Ga4NP2As(010) surface (space group Cm), 3.7 Å film by r2SCAN+D4 => VBM depth below vacuum 5.89 eV
karelianite (V2O3), (10-11)-oriented surface, 4.0 Å film by DFT (PBEsol) => net spin moment 0.02 μB per atom
Zr3Ti3GaSb2 (space group P-62m) by DFT (r2SCAN) => enthalpy of formation -0.73 eV atom⁻¹
Mg2PtH4 (space group Fmmm) by TM => electronic DOS in a window of about ±0.4 eV centered on the Fermi energy 0.092 states/eV per atom
BaCuN (space group P-1), point defect H_i^{×}, 36-atom cell, from the pure elements by vdW-DF2 (remark: doubtful: it includes the strain energy of another functional's geometry) => formation enthalpy 0.59 eV
ScTiTaO6(100) surface (space group P42nm), 4.7 Å film by DFT (r2SCAN) => surface energy 1.09 J/m^2
Pt5S4Se3Te3 (space group P1), point defect Cl_S (site 4 of 4), 1 in 8 by PET-OMAD-S (machine-learned potential) (remark: doubtful: it includes the strain energy of another functional's geometry) => ΔE_sub 0.17 eV
Y2Ge3 (space group Immm), point defect v_Y^{×}, 25-atom cell by DFT-LDA => electronic DOS in a window of about ±0.4 eV centered on the Fermi energy 0.435 states/eV per atom
NiV2O6 (space group C2/c) by r2SCAN+rVV10 => net spin moment 0.22 μB per atom
CsPdBr3 (space group C2/m) by HSE12+SOC => calculated direct gap Eg,dir 3.126 eV, hole conductivity effective mass (directional harmonic mean) 2.195 m0
TiAlV2C4 (space group C2/m) by DFT (PBEsol) => lowest optical phonon frequency at Γ (imaginary shown as negative) 207.2 cm-1
BaAu2GeTe4(010) surface (space group I222), 4.0 Å film by DFT (PBEsol) => VBM depth below vacuum 5.20 eV
Sc3InS (space group R-3m), Bi substituting for In, 1 in 7 by DFT (PBEsol) => electronic DOS in a window of about ±0.4 eV centered on the Fermi energy 0.744 states/eV per atom
NbOBr3 (space group P-421m), point defect Cl_Br (1-fold site), 1 in 24 by HSE06+D3 => calculated largest spacing between adjacent energy levels near the Fermi level 3.144 eV, calculated energy gap between occupied and unoccupied states 3.144 eV
La3RhAl3Ge2 (space group P31m), point defect v_Ge^{×}, 27-atom cell, from the pure elements by DFT (PBEsol) => formation enthalpy 2.23 eV
cubic BaSnO3 (space group Pm-3m) by DFT (PBEsol) (remark: doubtful: two programs disagree under PBEsol) => Hill-averaged shear modulus GH 97.05 GPa, isotropic Young's modulus in the Voigt–Reuss–Hill (VRH) scheme 240.0 GPa, Poisson's ratio νH in the Hill approximation 0.236, speed of sound (longitudinal, polycrystalline) 6.251 km s⁻¹, transverse wave speed cT in a polycrystalline solid 3.673 km s⁻¹, Debye temperature derived from elastic moduli 502.5 K [experiment: shear modulus = 99.9 GPa (ceramic, 298 K, 95% dense), Young's modulus = 244 GPa (powder, ultrasonic pulse-echo), Poisson's ratio = 0.22 (cubic, ceramic, 298 K, about 95% dense, derived from measured E and G), longitudinal speed of sound = 6.37 km/s (at 95% of full density, at room temperature, by ultrasonic pulse-echo, on a polycrystal), transverse speed of sound = 3814 m/s (cubic, ceramic, ultrasonic pulse-echo), Debye temperature = 522 K (ceramic, from elastic constants, 95% dense, ultrasonic pulse-echo)]